Computed values

Experiment gives unstrained V2Ta (Fd-3m) a volume of 15.29 Å³/atom (diffraction). When C15 V<sub>2</sub>Ta (space group Fd-3m) (uniaxial strain ∥ [110]: -2%) is calculated with r²SCAN, the mean atomic volume is 14.9 Å³/atom. When GaCl (space group Cmcm) is calculated with rVV10 (remark: doubtful), the lattice parameter b is 11.39 Å.